First-principles data

[MACE-MPA-0 (machine-learned potential)] Ta2Cr2CN3 in C2/m (remark: without LO-TO splitting): highest zone-center phonon frequency = 623 cm-1
[DFT-LDA] FH₄N in P6₃mc, #186, +1% equibiaxial strain in (0001) (remark: without LO-TO splitting): highest zone-center phonon frequency = 3047 cm-1; vs expt.: unstrained FH4N (P63mc): highest zone-centre phonon = 2876 cm⁻¹ (powder, Raman spectroscopy)
[r2SCAN meta-GGA] BHf in Fm-3m, #225, lattice fixed to that of HfC (remark: without LO-TO splitting): highest zone-center phonon frequency = 543 cm-1
[DFT (PBEsol)] Si₂Tc₂Th in I4/mmm, #139, -1.6% equibiaxial strain in (001) (remark: without LO-TO splitting): highest zone-center phonon frequency = 386 cm-1